Simulation summary

| compound | symmetry | case | functional | remark | result | observed |
|---|---|---|---|---|---|---|
| CaLaPd$_{4}$Ge$_{2}$ | P-6m2, No. 187 | - | HSE | - | calculated E$_{g}$ 0.00 eV | - |
| MgZrIrAl | F-43m, No. 216 | - | GGA-PBEsol | - | elastic stiffness c44 101.7 GPa; ν$_{H}$ 0.312; longitudinal sound speed in the polycrystalline material 5.279 km s⁻¹; polycrystalline transverse sound velocity 2.761 km s⁻¹; Debye characteristic temperature from elastic data 362.3 K | - |
| Hf$_{2}$Ni$_{12}$P$_{7}$ | P-6, No. 174 | Ti$_{Hf}$ defect (15-fold site), 1 in 4 | r2SCAN-L | doubtful: it includes the strain energy of another functional's geometry | substitution energy 0.39 eV | - |
| Pd5BiAs | P4/mmm | neutral As-on-Bi antisite, 28-atom cell | r²SCAN | - | mean outward NN displacement Δr around the defect -0.082 Å; largest host-atom relaxation distance 0.233 Å | - |
| MgAuSb | - | film, in (110) orientation,, about 11 Å thick (on the ordered crystal's own axes), with Cd for the outermost Mg | HSE | - | average DOS within approximately ±0.2 eV of the Fermi level 0.170 states/eV per atom | - |
| CaSe$_{2}$O$_{5}$(001) slab | C2/c, No. 15 | 10.7 Å film | r²SCAN | - | electron affinity χ 3.00 eV | - |
| RaMnTeO$_{6}$ | P312, No. 149 | Ar$_{i}^{0}$ defect, 27-atom cell, from the pure elements | revTPSS | doubtful: it includes the strain energy of another functional's geometry | E$_{form}$ 2.28 eV | - |
| Zr$_{4}$Pd$_{2}$Bi$_{3}$Sb$_{3}$ | Fmm2, No. 42 | - | GGA-PBEsol | - | E$_{f}$ -0.49 eV/atom | - |
| CaPtZn$_{3}$(110) slab | Cmcm, No. 63 | 15.4 Å film | HSE | doubtful: it includes the strain energy of another functional's geometry | E$_{surf}$ 0.96 J/m2 | - |
| Hg$_{4}$ZnSe$_{2}$Te$_{3}$ | Cm, No. 8 | V$_{Hg}^{0}$ defect (site 2 of 4), 30-atom cell, from the pure elements | DFT-LDA | doubtful: it includes the strain energy of another functional's geometry | E$_{form}$ 1.45 eV | - |
| CuCNS | P6$_{3}$mc, No. 186 | - | r2SCAN0 | - | calculated maximum bandgap in the neighbourhood of the Fermi energy 4.272 eV; calculated HOMO-LUMO gap 4.272 eV | band gap 3.6 eV |
| RuRh2Pt | I4/mmm | (100) surface, 7.6 Å film | optB86b-vdW | - | calculated E$_{g}$ 0.00 eV | - |